DFT results

At the PBEsol level, RuTaK2O6 [Fm-3m, no. 225] (remark: not the ground state) shows a magnetic moment of 0.1 μ_B/atom.

According to r²SCAN, IrRu3GeSi3 [R3, no. 146] has a cell volume per atom of 13 Å3/atom.

At the PBEsol level, MnTe [P63/mmc, no. 194] (remark: not the ground state) shows a cell volume per atom of 21 Å3/atom. In experiments on MnTe (Fm-3m), the volume is 26.73 Å³/atom (diffraction).

At the r²SCAN level, BaCa3Be2N4 [Amm2] shows an electron effective mass m* of 0.34 m_e.

According to r²SCAN, HfMgSiO5 [Cc, no. 9] has an ε(0) of 11.

According to HSE06, ZrFe3Co2 [Imm2] (remark: doubtful: the cell and its end members may not have kept one structure) has a mixing energy relative to ZrCo5 and ZrFe5 in the F-43m structure of -105.7 meV/atom.

According to PBEsol, chalcopyrite ZnSnN2 [I-42d] (+1% biaxial strain in the (001) plane) (remark: without LO-TO splitting) has a highest optical phonon frequency at Γ of 633 cm^-1.

According to LDA, InY3Mg2 [P-3m1, no. 164] has a density of states within about 0.4 eV of the Fermi energy of 0.863 states/eV per atom.

According to HSE06, BePb3N2O [P4/mmm, no. 123] has a cell volume per atom of 17 Å3/atom.

At the HISS+SOC level, Bi2MgO6 [C2/m, no. 12] (remark: doubtful) shows a reciprocal of the direction-averaged inverse hole effective mass of 2.730 m_e.

At the rev-vdW-DF2 level, ordered Sr0.5Ca0.5Mg2PAs [Cm, no. 8] shows a cell volume per atom of 23 Å3/atom.

According to r²SCAN, Al3Cu3NbTa [P4mm, no. 99] has a lattice constant a of 3.844 Å, a c lattice constant of 7.924 Å, a D_calc of 7.735 g cm⁻³ and an average distance from each atom to its closest neighbor of 2.631 Å.